First-principles data

Calculations on monoclinic CsH2O4P (space group #11) with B3LYP yield a calculated least direct gap of 7.10 eV. With vdW-DF3-opt2, we obtain for RbTiO(PO4) (space group Pna21) a lattice constant a of 12.979 Å, a lattice constant b of 6.520 Å and a lattice constant c of 10.560 Å. Experiment gives RbTiO(PO4) (Pna21) a = 12.963, b = 6.503, c = 10.562 Å (293 K, diffraction, on the paper's own axes). Calculations on C40 CrSi2 (space group P6222) with vdW-DF2 yield a lattice constant a of 4.493 Å and a lattice constant c of 6.443 Å. In the lab, CrSi2 (P6222) shows a = 4.42 Å (γ hP9). With PBE0, we obtain for BaGa2Ge2O8 (space group #14) a lattice constant a of 8.794 Å, a lattice constant b of 9.968 Å, a lattice constant c of 9.423 Å and a cell angle β of 90.40 degrees. With B3LYP, we obtain for LiBa4Ga5Se12 (space group P-421c) a calculated band gap of 2.95 eV. Calculations on skutterudite CeP12Ru4 (geometry optimized with r2SCAN) with PBE0 yield a calculated band gap of 0.78 eV. In experiments on CeP12Ru4 (Im-3), the band gap is 0.09 eV (filled skutterudite, resistivity). Calculations on AuI (space group #138) with optB86b-vdW yield a calculated least direct gap of 1.57 eV. With rev-vdW-DF2, we obtain for β-CSi an isotropic shear modulus of 188 GPa, an isotropic Young's modulus of 436 GPa, an isotropic Poisson's ratio of 0.161, an elastic constant C11 of 385 GPa, an elastic constant C12 of 129 GPa and an elastic constant C13 of 129 GPa. In experiments on CSi (F-43m), the shear modulus is 168 GPa (β, ZnS type), the Young's modulus is 480 GPa (β, zincblende), the Poisson's ratio is 0.19 (β), the C11 is 399 GPa (3C, Brillouin spectroscopy) and the C12 is 132 GPa (give or take 10). With r²SCANh, we obtain for AgCs2F4 (space group #64) a lattice constant a of 14.251 Å, a lattice constant b of 6.461 Å and a lattice constant c of 6.461 Å. Calculations on TiBr4 (space group Pa-3) with rVV10 yield a formation energy of -1.17 eV per atom. Experimentally, it has a formation enthalpy of -616.7 kJ/mol (298 K). Calculations on perovskite NdO3Sc with DFT-PBEsol yield an elastic constant C33 of 288 GPa, an elastic constant C44 of 86.0 GPa and an elastic constant C66 of 103 GPa. With HSE06 with spin-orbit coupling, we obtain for spinel CdIn2O4 (space group #227) (geometry optimized with r2SCAN) a calculated band gap of 2.52 eV. Calculations on Mg7Si4O14(OH)2 (space group C2) with PBE+D3 yield a lattice constant a of 10.229 Å, a lattice constant b of 11.634 Å, a lattice constant c of 5.682 Å and a cell angle β of 126.51 degrees. Calculations on TiRh (space group P4/mmm) with DFT-PBE yield a volume of 15.0 Å³ per atom. When it is measured, the volume is 14.95 Å³/atom (diffraction). With LAK, we obtain for BaCuFSe (space group #129) a lattice constant a of 4.274 Å and a lattice constant c of 9.334 Å. As measured, it has a = 4.239, c = 9.122 Å. Calculations on K2O4S (space group #62) with B3LYP yield a calculated band gap of 7.24 eV. With rVV10, we obtain for WB4 (space group P63/mmc) an isotropic shear modulus of 205 GPa, an isotropic Young's modulus of 497 GPa, an isotropic Poisson's ratio of 0.214, an elastic constant C11 of 553 GPa, an elastic constant C12 of 112 GPa and an elastic constant C13 of 97.5 GPa. With DFT-PBE, we obtain for zinc-blende CuI a calculated least direct gap of 1.10 eV. When it is measured, the band gap is 2.95 eV (sphalerite, 298 K, direct). With LAK, we obtain for BaOSZn (space group #63) a formation energy of -2.08 eV per atom. With LAK, we obtain for orthorhombic PdSe2 (remark: without LO-TO splitting) a highest zone-center phonon of 270 cm⁻¹. Measurements on PdSe2 (Pbca) find a highest zone-centre phonon of 271.5 cm⁻¹ (orthorhombic puckered pentagonal layered, 300 K, Raman). Calculations on La3Ni (space group #62) with r²SCANh yield a magnetic moment of 0.26 μB per atom. With G₀W₀@r²SCAN, we obtain for antimonselite (Sb2Se3) (at the r2SCAN+rVV10 geometry) a calculated band gap of 1.47 eV. In experiments on Sb2Se3 (Pnma), the band gap is 1.2 eV (orthorhombic). Calculations on BiPS4 (space group #73) with rVV10 yield a lattice constant a of 11.095 Å, a lattice constant b of 10.778 Å and a lattice constant c of 19.638 Å. In experiments on it, a = 10.601, b = 11.112, c = 19.661 Å (diffraction, on the paper's own axes). Calculations on La2O7Zr2 (space group #227) with HSEsol yield a formation energy of -3.73 eV per atom. In the lab, it shows a formation enthalpy of -4102 kJ/mol (powder, 298 K, high-temperature oxide melt drop solution calorimetry). With optB88-vdW, we obtain for mullite-type Bi2Ga4O9 a bulk modulus of 93 GPa. In experiments on Bi2Ga4O9 (Pbam), the bulk modulus is 102 GPa (synchrotron powder XRD in diamond anvil cell). Calculations on cadmoindite (CdIn2S4) (geometry optimized with r2SCAN) with QSGW with the vertex yield a calculated band gap of 2.54 eV. In the lab, it shows a band gap of 2.28 eV (spinel, 300 K, indirect, allowed, optical). Calculations on O8Te3Zr (space group #206) with revPBE yield a lattice constant a of 11.872 Å. In the lab, O8Te3Zr (Ia-3) shows a = 11.308 Å (293 K, diffraction). With MS2, we obtain for AlB2-type B2V (space group #191) a bulk modulus of 299 GPa. As measured, it has a bulk modulus of 322 GPa. With PBE0, we obtain for GeO3Sr (space group #221) a bulk modulus of 196 GPa. As measured, it has a bulk modulus of 194 GPa (powder X-ray diffraction in a diamond anvil cell). Calculations on TeZn (space group #216) with r²SCANh yield a static dielectric constant of 10.1. When TeZn (F-43m) is measured, the static permittivity is 9.7 (cubic, 298 K). Calculations on C14 Cr2Ti (space group #194) with OFR2 yield a volume of 13.1 Å³ per atom. In experiments on it, the volume is 14.05 Å³/atom (diffraction). With vdW-DF2, we obtain for D023 Al3Hf (space group #139) a volume of 17.7 Å³ per atom.